Compound  Space group  Case  Functional  Remark  Calculated energy band gap [eV]  observed
4H-SZn  -  -  r²SCAN+rVV10  -  2.54  band gap 3.85 eV (4H)
Ge2SbScTe5  P3m1, #156  +0.75% biaxial strain in the (0001) plane  HSEsol  -  0.63  -
PtAgCu2  P2/m  -1% biaxial strain in the (001) plane  GGA-PBEsol  -  0.00  -
α-Cl3CsPb  -  +0.8% biaxial strain in the (001) plane  HSE06@PBE  -  2.82  -
CsPbSnI5  Fmmm  -  r²SCAN  -  2.00  -
Cl3CsTl  Fm-3m, #225  -  PBE0@PBE  -  2.32  Cl3CsTl (perovskite): optical gap 2.5 eV (approximate value)
tetragonal BiBrO  -  -0.75% uniaxial strain along [100]  HSE03  -  2.85  unstrained BiBrO (matlockite, P4/nmm): band gap 2.7 eV (approximate value)
Co7Ge6Hf4  Im-3m, #229  +1.5% biaxial strain in the (110) plane  rev-vdW-DF2  -  0.00  -
As3B4Sb  Cm, #8  -3% biaxial strain in the (001) plane  HSE06@PBE  -  1.05  -
NbW2ZrSe8  P3m1  -  GGA-PBE  -  0.00  -
Ba2O6PbZr  P4/mmm, #123  +2.4% biaxial strain in the (001) plane, other dimensions held  AM05  doubtful: the gap is so narrow that the bands may be crossed or inverted  0.08  -
As3N5  Imm2, #44  -2.4% biaxial strain in the (100) plane  r²SCAN+rVV10  -  1.66  -
C2GePb  P-4m2, #115  -  HSE06+D3(BJ)  -  1.28  -
MnP-type NiSi  -  +2.4% biaxial strain in the (100) plane  WC  -  0.00  unstrained NiSi (Pnma): band gap 0 eV (a metal, no gap)
cubic Li3Bi  Fm-3m  -  GW (G0W0@PBE)  -  0.93  band gap 0.7 eV (thermal gap)
ordered SiAs0.5P0.5  -  2D sheet, +1% biaxial strain in its plane  HSE06@PBE  -  2.41  -
GeLi8O8Si  Amm2, #38  -  GGA-PBEsol  -  4.56  -
Al2GaInP4  Pm, #6  -  HSE06@PBE  -  2.25  -
Nb2O5  Pmmn  -  GGA-PBEsol  -  2.13  Nb2O5 (amorphous): band gap 3.4 eV
Sr2BiNbO6  I4/m  at 5 GPa  HSE06@PBE  -  3.35  -
Hf2MoO8Ti  Pm, #6  -  HSE  not the ground state  1.95  -
AlN  -  -1% biaxial strain in the (0001) plane  HSE06@PBE  -  5.61  unstrained AlN (adamantine, P63mc): band gap 6.2 eV (300 K)
ordered CdSe0.5Te0.5  R3m, #160  -  GGA-PBEsol  doubtful: the gap is so narrow that the bands may be crossed or inverted  0.12  -
MnP-type FeAs  Pnma  +2.4% biaxial strain in the (010) plane  r²SCAN  -  0.00  unstrained FeAs (Pnma): band gap 0 eV (metallic, no gap)
CoGe2  Cmce, #64  +0.5% biaxial strain in the (001) plane  AM05  -  0.00  unstrained CoGe2 (phase not stated): band gap 0 eV (metallic, no gap)
Ba2InSbSe5  Cmc21  -  r²SCAN  -  1.07  band gap 1.92 eV (powder)
Fe6ZnSi  P2/m  -1.6% uniaxial strain along [100]  GGA-PBE  -  0.00  -
MoReSe4  P-6m2, #187  at 6 GPa  MS2  -  0.00  -
HfTiNbN3  Cmmm  -  GGA-PBE  -  0.00  -
BeLiP  P4/nmm, #129  on the lattice of LiBeAs  WC  -  1.13  -
Br3CsHg  Pm-3m, #221  at 0.5 GPa  LDA  -  0.00  Br3CsHg (trigonal noncentrosymmetric, P32) at ambient pressure: band gap 3.0 eV (powder, UV-vis diffuse reflectance)
Br2HNaZn  Pmmm, #47  -  HSE06@PBE  -  2.67  -